First-principles data

[r²SCAN] SrPbTi2O6 (R3m): volume = 12 Å³/atom
[r2SCAN+rVV10] NaOH·3H2O (Cm): computed band gap = 5.2 eV
[r2SCAN+U] V(PO4)F (C2/c): spin polarisation of a current along its best direction = 0.0 %, largest altermagnetic splitting = 0.00 eV, mean altermagnetic splitting = 0.000 eV, lead of the best altermagnetic order over the best other = -2.8 meV per magnetic atom
[r²SCAN] NaEuPt2Tl (Cc): density = 11.14 g/cm³, energy above competing phases = 92 meV/atom, cohesive energy = 3.95 eV/atom, states at Fermi level = 0.62 per eV per atom
[r2SCAN+U] FeVSb2O8 (P2): energy of formation = -1.9 eV/atom
[GGA-PBE] Co5Pt (P-62m): energy of formation = 0.0 eV/atom
[r²SCAN] YbNiIn2 (Cmcm): volume = 21 Å³/atom; vs expt.: volume 21.08 Å³/atom (diffraction)
[GGA-PBE] BaIr2B2 (Fddd): bulk modulus = 154 GPa